DFT results

WMo2IrO8 in P2/m; PBEsol; atomic volume: 10.8 A^3/atom
lithium orthoantimonate (Li3SbO4) in I4/mmm, tetragonal; r2SCAN; atomic volume: 9.1 A^3/atom [lab value: Li3SbO4 (P2/c): volume 9.49 Å³/atom (293 K, diffraction)]
TiPdSi in P4/nmm; PBEsol; calculated bandgap: 0.00 eV
RuCrCoGa in F-43m; MACE-MPA-0 (machine-learned potential); polycrystalline P-wave velocity: 5.581 km/s; S-wave velocity of the polycrystalline material: 2.927 km/s; Debye temperature from elastic constants: 417.3 K